First-principles data

alpha-zirconium was studied in PET-MAD-S 1.6 (machine-learned potential), where its shear modulus (Hill average) equals 31.86 GPa, its Young's modulus (Hill average) equals 84.68 GPa, its elastic constant C11 equals 133.8 GPa, its elastic constant C12 equals 67.31 GPa, its elastic constant C13 equals 46.04 GPa and its elastic constant C33 equals 156.3 GPa. In experiments on it, the shear modulus is 34.1 GPa (hcp), the Young's modulus is 94.5 GPa, the C11 is 143 GPa (hcp, single crystal), the C12 is 72.8 GPa (single crystal, ultrasonic), the C13 is 65.3 GPa (single crystal, ultrasonic) and the C33 is 164.9 GPa (α, single crystal). Within PET-MAD-S 1.6 (machine-learned potential), ScYN₂ (P3m1) is found to have an elastic constant C44 of 115.7 GPa, a Poisson's ratio (Hill average) of 0.315, a longitudinal speed of sound in a polycrystal of 6.449 km/s, a transverse speed of sound in a polycrystal of 3.355 km/s and an elastic Debye temperature of 449.3 K. Ru₅Ni₃Ag₂ (Cmmm) was studied in r2SCAN (remark: doubtful: it includes the strain energy of another functional's geometry), where its formation energy equals 0.49 eV per atom. Within PBEsol, ordered Ta₀.₅Nb₀.₅MoAl₆ (Pmmm) (-3% biaxial strain in the (001) plane) is found to have a volume of 14.5 Å³ per atom. ordered In₀.₅Ga₀.₅Bi (P4/mmm) was studied in PW91, where its density of states within about 0.2 eV of the Fermi level equals 0.539 states/eV per atom and its mean Fermi velocity equals 9.588 10⁵ m/s. Within PBEsol, YErV₂O₈ (I4̄) (-1.5% biaxial strain in the (001) plane) is found to have a volume of 11.4 Å³ per atom. Within revPBE, CsH2SbO4 (P21) (-1.5% biaxial strain in the (001) plane) is found to have an electron effective mass of 0.73 electron masses. ordered CsPbCl₁.₅Br₁.₅ (P4̄m2) was studied in PBE+D3(BJ), where its hole mass (harmonic mean over directions) equals 0.165 m_e. Cu₂Te (cuprous telluride) (Fm3̄m) (at 3 GPa) was studied in LDA (remark: doubtful), where its density of states within about 0.2 eV of the Fermi level equals 0.059 states/eV per atom. MoCoNi (P3m1) was studied in EAM (force field) (remark: without LO-TO splitting), where its highest zone-center phonon equals 244 cm⁻¹. Ru₄Pt₂NiAl₇ (P4mm) was studied in WC, where its calculated band gap equals 0.00 eV. Within r2SCAN+rVV10, ordered Sn₁.₅Si₀.₅C (P3m1) (on the lattice of Ge3SiC2) is found to have a mean distance to the nearest neighbour of 2.046 Å and a mean distance from the Sn site to its first shell of neighbours of 2.340 Å. ordered Sn₀.₅Ge₀.₅ (I4̄m2) (+1% biaxial strain in the (110) plane) was studied in PBE, where its density of states within about 0.2 eV of the Fermi level equals 0.463 states/eV per atom, its mean Fermi velocity equals 11.95 10⁵ m/s, its energy relative to the unstrained cell equals 1.476 meV/atom and its mean in-plane stress, positive in tension equals 1.022 GPa. Within PET-OMat-S (machine-learned potential), TlGaTe2 (R-3m) is found to have a shear modulus (Hill average) of 7.62 GPa, a Young's modulus (Hill average) of 21.05 GPa, an elastic constant C11 of 41.13 GPa, an elastic constant C12 of 31.00 GPa, an elastic constant C13 of 20.36 GPa and an elastic constant C33 of 42.49 GPa. MnFeNi (Cm) (-0.75% uniaxial strain along [010]) was studied in MEAM (force field), where its volume equals 11.7 Å³ per atom. Within LDA, FePtNi6 (Pmm2) (+1% biaxial strain in the (001) plane) is found to have a calculated band gap of 0.00 eV. cubic Ba2BiTaO6 (Fm-3m) (+0.5% biaxial strain in the (110) plane) was studied in PBEsol, where its calculated smallest direct gap equals 2.515 eV. As measured, Ba2BiTaO6 (R-3) has a band gap of 3.2 eV (film, 40 nm, optical absorption). BaAl₂SnO₆ (P4/mmm) was studied in MACE-MPA-0 (machine-learned potential), where its lowest optical phonon at the zone centre (negative if imaginary) equals -165.8 cm⁻¹. Within PET-OMAD-S+D3(BJ) (machine-learned potential), InS (indium monosulfide) (C2/m) is found to have a shear modulus (Hill average) of 23.50 GPa, a Young's modulus (Hill average) of 62.01 GPa and a Poisson's ratio (Hill average) of 0.319. Within mBJ, ordered InSb₀.₂₅As₀.₅P₀.₂₅ (P4̄2m) is found to have a hole mass (harmonic mean over directions) of 0.108 m_e. A sheet of PbSe was studied in PBEsol, where its lowest optical phonon at the zone centre (negative if imaginary) equals 36.06 cm⁻¹. Within PET-MAD-S 1.6 (machine-learned potential), ordered Ga₀.₆₂₅Al₀.₃₇₅N (P3m1) is found to have a formation energy of -1.04 eV per atom. IrO2 (P42/mnm) was studied in PBEsol, where its density of states within about 0.2 eV of the Fermi level equals 0.477 states/eV per atom. Within r2SCAN, zinc-blende boron phosphide is found to have a calculated band gap of 1.41 eV. Experimentally, it has a band gap of 2.1 eV.